Formula & Symmetry & Case & Functional & Remark & Result & experimental value \\
\hline
Pb$_{3}$Hf$_{2}$SnO$_{9}$ & P3m1, no. 156 & Sb substitutional on Pb (site 3 of 3), 1 in every 9 substituted & PBEsol & - & energy of substitution 2.1 eV & - \\
CaAu$_{4}$Ag$_{2}$ & I4/mmm, no. 139 & neutral Au monovacancy, 28-atom supercell & r2SCAN & - & N(E) within ~0.4 eV of E$_{F}$ 0.308 states/eV per atom & - \\
LaNi$_{6}$Cu$_{6}$ & C2/m, no. 12 & Au substitutional on Ni (12-fold site), 1 in every 12 substituted & PBEsol & - & energy of substitution -0.2 eV & - \\
LiHFeAsO5 & P-1 & Cd substituting for Li, 1 in 4 & r²SCAN+rVV10 & not the ground state & M$_{tot}$ per cell 19 μ_B; maximum local spin moment 4.006 μ_B & - \\
Sc$_{4}$NS & C2/m, no. 12 & - & HSE06 & - & computed band-gap energy 0.0 eV & - \\
MgAgZn$_{2}$Se$_{4}$ & I$\bar{4}$2m, no. 121 & Cu substitutional on Zn, 1 in every 8 substituted & PBEsol & - & N(E) within ~0.4 eV of E$_{F}$ 0.520 states/eV per atom & - \\
ZrB$_{2}$ (zirconium diboride) & P$\bar{3}$m1, no. 164 & - & r2SCAN & - & N(E) within ~0.4 eV of E$_{F}$ 0.092 states/eV per atom & - \\
OsSbTe (110) & P2$_{1}$/c, no. 14 & 8.9 Å thick & PBEsol & - & vacuum work function 4.7 eV & - \\
MoTe$_{2}$ (molybdenum ditelluride) & P6$_{3}$mc, no. 186 & - & r²SCAN+rVV10 & - & average volume per atom 26 A^3/atom & MoTe2 (P63/mmc): volume 24.96 Å³/atom (diffraction) \\
Ga3Al4BN8 & Cm & Sn substituting for Ga (site 2 of 2), 1 in 12 & HSE06 & - & computed largest energy gap near the Fermi level 2.705 eV; computed energy gap between occupied and unoccupied states 0.810 eV; M$_{tot}$ per cell 1 μ_B; maximum local spin moment 0.113 μ_B & - \\
Ca$_{4}$Ir (001) & I4$_{1}$/amd, no. 141 & 4.0 Å thick & PBEsol & - & N(E) within ~0.4 eV of E$_{F}$ 0.682 states/eV per atom & - \\
ordered Mg$_{0.5}$Hg$_{0.5}$Te (100) & Pmn2$_{1}$, no. 31 & 6.9 Å thick & PBEsol & - & E$_{vac}$ − E$_{CBM}$ 3.8 eV & - \\
CdS & R3m & neutral Cd vacancy (site 2 of 3), 24-atom cell & r²SCAN+D3(BJ) & doubtful: the moment doesn't fit the electron count, so bands are partly filled on this k-mesh & M$_{tot}$ per cell 1.731 μ_B; maximum local spin moment 0.340 μ_B & - \\
MgCd$_{3}$Se$_{3}$Te & P3m1, no. 156 & - & r²SCAN+D3(BJ)+SOC & doubtful: it includes the strain energy of another functional's geometry & E$_{form}$ -0.8 eV per atom & - \\
CoPdAs$_{6}$ & C2/m, no. 12 & P substitutional on As (site 3 of 4), 1 in every 24 substituted & r2SCAN & - & N(E) within ~0.4 eV of E$_{F}$ 0.382 states/eV per atom & - \\
ScPd2In7 & I4/mmm & - & HSE06 & - & computed band-gap energy 0.0 eV & - \\
rock-salt SnTe & Fm-3m & (11-20) surface, 8.9 Å film & r2SCAN & - & E$_{vac}$ − E$_{CBM}$ 3.9 eV & SnTe (cubic, Fm-3m): electron affinity 4.5 eV (298 K) \\
InGaSn2 & P4/mmm & Tl substituting for In, 1 in 8 & r2SCAN & doubtful: the cells may differ in a second way, such as a distortion that only some of them made, so their differences needn't come from the stated change & a-axis lattice constant 3.286 Å; lattice parameter c 9.276 Å; avg. dopant–NN distance (14 neighbors) 3.632 Å; volume change per atom 0.242 % & - \\
Ta$_{2}$CrMn$_{3}$ & R$\bar{3}$m, no. 166 & - & PBEsol+DMFT & - & long-time d-shell moment in the paramagnet (maximum over sites) 0.884 μ_B; max. instantaneous d moment 2.200 μ_B & - \\
stannite copper zinc germanium selenide & I$\bar{4}$2m, no. 121 & Re substitutional on Ge, 1 in every 4 substituted & r2SCAN & - & a-axis lattice constant 5.593 Å; lattice parameter c 11.13 Å; avg. dopant–NN distance (4 neighbors) 2.381 Å; volume change per atom -0.011 % & - \\
MgPb$_{7}$Se$_{8}$ & C2/m, no. 12 & Sb substitutional on Se (site 4 of 4), 12.5% Sb substitution & r2SCAN & - & a-axis lattice constant 28.48 Å; b lattice parameter 4.290 Å; lattice parameter c 7.551 Å; avg. dopant–NN distance (6 neighbors) 3.077 Å; volume change per atom 1.067 % & - \\
Hf3WAl8 & R3m & - & optB88-vdW & - & N(E) within ~0.4 eV of E$_{F}$ 0.484 states/eV per atom & - \\
SrMo$_{15}$ & R$\bar{3}$m, no. 166 & widely separated impurity pair & r²SCAN+D3(BJ)-ATM & - & N(E) within ~0.4 eV of E$_{F}$ 0.617 states/eV per atom & - \\
La$_{2}$PtAl (11$\bar{2}$0) & R3m, no. 160 & 6.8 Å thick & HSE06 & - & N(E) within ~0.2 eV of E$_{F}$ 0.726 states/eV per atom & - \\